Calculated properties

Task: estimate the HSE06 result for InScS$_{2}$ in R3m (under biaxial strain of -1.2% in the (0001) plane).
Answer: volume 22.3 Å³ per atom

Q: What does SevenNet-0 (machine-learned potential) give for Ca$_{4}$As$_{2}$BrI in R$\bar{3}$m (under +1.5% shear between [11$\bar{2}$0] and [1$\bar{1}$00])?
A: The energy relative to the unstrained cell is 0.356 meV/atom and the shear stress is 0.251 GPa.

Q: What does HSE06 give for TaWC$_{2}$ in P$\bar{3}$m1?
A: The calculated band gap is 0.00 eV.

Task: estimate the PET-MAD-S 1.6 (machine-learned potential) result for Zn$_{2}$IrMg in I4/mmm.
Answer: volume 14.3 Å³ per atom

Q: What does PBEsol give for SrB$_{2}$O$_{4}$ in Cccm?
A: The volume is 10.6 Å³ per atom.
Experimentally, SrB2O4 (Pbcn) has a volume of 12.26 Å³/atom (293 K, diffraction).

Q: What does r2SCAN+D3(BJ) give for Al$_{4}$NPAs$_{2}$ in P$\bar{4}$2m?
A: The formation energy is -0.68 eV per atom.

Task: estimate the PBEsol result for Ru$_{2}$W$_{3}$Ta in Cmmm (same cell size and shape as TaW$_{3}$Ag$_{2}$).
Answer: density of states within about 0.2 eV of the Fermi level 1.294 states/eV per atom, Drude plasma energy (mean over directions) 5.385 eV and resistivity times mean free path, ρλ (mean over directions) 7.346 10⁻¹⁶ Ω m²

Task: estimate the LDA result for InNiSc$_{2}$ in P4/mmm.
Answer: lowest optical phonon at the zone centre (negative if imaginary) 102.0 cm⁻¹

Q: What does OFR2 give for Al$_{6}$CuAg in P4/mmm?
A: The calculated band gap is 0.00 eV.

Task: estimate the LDA result for MgSn2As2 in Cmc21 (remark: doubtful: it includes the strain energy of another functional's geometry).
Answer: formation energy -0.13 eV per atom

Task: estimate the LDA result for ZrCaK$_{2}$S$_{4}$ in P2/m (remark: without LO-TO splitting).
Answer: highest zone-center phonon 315 cm⁻¹

Task: estimate the PBEsol result for Au$_{2}$K$_{3}$CsP$_{2}$ in Pm.
Answer: lowest optical phonon at the zone centre (negative if imaginary) 39.69 cm⁻¹

Q: What does LDA give for CrNb$_{5}$ in Cmmm (remark: doubtful: it includes the strain energy of another functional's geometry)?
A: The formation energy is 0.09 eV per atom.

Task: estimate the HSE06 result for Rb$_{2}$GeF$_{4}$Br$_{2}$ in I4/mmm (under biaxial strain of +2.25% in the (100) plane).
Answer: calculated smallest direct gap 5.433 eV

Task: estimate the r2SCAN result for AgZrSi in P$\bar{6}$m2.
Answer: density 7.184 g/cm³, mean distance to the nearest neighbour 2.660 Å, lattice constant a 4.331 Å, lattice constant c 3.232 Å and mean distance from the Si site to its 3 nearest neighbours 2.501 Å

Task: estimate the LDA result for YLaRbKTe$_{4}$ in P2/m.
Answer: volume 35.5 Å³ per atom

Q: What does HSE06 give for HfCaGeO$_{5}$ in C2/c?
A: The lattice constant a is 6.875 Å, the lattice constant b is 9.100 Å, the lattice constant c is 7.475 Å, the density is 5.757 g/cm³, the mean distance to the nearest neighbour is 1.877 Å and the β of the conventional cell is 113.7 °.

Task: estimate the Stillinger-Weber (force field) result for Zn$_{2}$Hg$_{4}$S$_{3}$Se$_{3}$ in P3m1 (remark: without LO-TO splitting).
Answer: highest zone-center phonon 415 cm⁻¹

Task: estimate the r2SCAN result for CoZnSn2O6 in R3.
Answer: magnetic moment 0.30 μB per atom

Q: What does rVV10 give for HfH2S2 in C2/m?
A: The volume is 19.1 Å³ per atom.

Q: What does HSE06 give for HgNa$_{2}$S$_{2}$ in I4/mmm (remark: doubtful)?
A: The hole mass (harmonic mean over directions) is 1.152 m_e.

Q: What does LDA give for Zn$_{3}$Pt$_{2}$Ba in P6/mmm?
A: The density of states within about 0.2 eV of the Fermi level is 0.361 states/eV per atom.

Q: What does PBEsol give for BaCaW2O8 in I-4?
A: The transverse speed of sound in a polycrystal is 2.040 km/s and the elastic Debye temperature is 278.4 K.

Task: estimate the LDA result for SnLiN in P6$_{3}$mc.
Answer: volume 14.4 Å³ per atom

Q: What does r2SCAN give for AuAsS2 in P-1?
A: The formation energy is -0.08 eV per atom.

Task: estimate the SOGGA result for NiCu$_{2}$W in Pmmm.
Answer: formation energy 0.26 eV per atom

Task: estimate the PBE0-1/3 result for Al$_{2}$PSb in R3m (at 4 gigapascals).
Answer: calculated smallest direct gap 2.512 eV

Task: estimate the PBEsol result for SnIn$_{2}$S in I$\bar{4}$2d (under biaxial strain of -0.75% in the (001) plane).
Answer: lowest optical phonon at the zone centre (negative if imaginary) 36.15 cm⁻¹

Task: estimate the LDA result for Ba2SrCaTe4 in I4/mmm.
Answer: hole mass (harmonic mean over directions) 0.343 m_e, shear modulus (Hill average) 21.77 GPa, Young's modulus (Hill average) 55.05 GPa, highest zone-centre vibration of the computed cell 140.7 cm⁻¹, energy of mixing from BaSrTe2 and BaCaTe2 in the P4/mmm structure -0.682 meV/atom and Poisson's ratio (Hill average) 0.264

Task: estimate the r2SCAN result for Al$_{2}$BAs$_{3}$ in P3m1 (-0.5% [0001] uniaxial strain).
Answer: volume 19.8 Å³ per atom

Task: estimate the r2SCAN+rVV10 result for Ti2Pd3 in C2/m.
Answer: density of states within about 0.2 eV of the Fermi level 0.950 states/eV per atom

Task: estimate the TM result for Sc7InN8 in Cmmm.
Answer: calculated smallest direct gap 0.480 eV